Calculated properties

Ga2Ge in I4/mcm | DFT (PBEsol) | lowest zone-center optical phonon frequency (negative if imaginary): -26.61 1/cm
In$_{2}$BAsSb$_{2}$ in I$\bar{4}$m2, no. 119 | r2SCAN meta-GGA | calculated density: 5.751 g/cm3 | average nearest-neighbor distance ⟨d$_{NN}$⟩: 2.517 Å | a: 4.165 Å | c-axis lattice parameter: 18.60 Å | average distance from the B site to its 4 nearest neighbors: 2.418 Å
γ-CuI in F$\bar{4}$3m, no. 216 | DFT (PBEsol) | incompressibility: 51 GPa [expt.: bulk modulus = 36.6 GPa (powder, high-pressure neutron diffraction)]
rock-salt ScN, +1.5% biaxial strain in the (001) plane | SevenNet-l3i5 (machine-learned potential) | volume per atom: 11.7 Å³/atom [expt.: unstrained ScN (Fm-3m): volume = 11.39 Å³/atom (diffraction)]